ZrHf3N4 (C2/m) | GGA-PBEsol | crystal density 12.32 g/cm³ | mean nearest-neighbour distance 2.244 Å | lattice constant a 10.59 Å | b 3.191 Å | lattice parameter c 5.534 Å | β (conventional cell) 100.1 °
monoclinic TiSnS2Se2 (Pm, No. 6) | PBE+D3(BJ) | crystal density 4.822 g/cm³ | mean nearest-neighbour distance 2.506 Å | lattice constant a 5.878 Å | b 3.535 Å | lattice parameter c 6.442 Å | β (conventional cell) 90.51 °
wurtzite indium phosphide | r²SCAN | crystal density 4.706 g/cm³ | mean nearest-neighbour distance 2.554 Å | lattice constant a 4.167 Å | lattice parameter c 6.843 Å | average distance from the P site to its 4 nearest neighbors 2.556 Å [measured: InP (F-43m): density 4.79 g/cm³ (300 K); InP (P63mc): a = 4.142, c = 6.801 Å (nanostructure, X-ray diffraction)]
ScAg2Mg (Fm-3m) | GGA-PBE | crystal density 6.119 g/cm³ | mean nearest-neighbour distance 2.929 Å | lattice constant a 6.763 Å | average distance from the Mg site to its 8 nearest neighbors 2.929 Å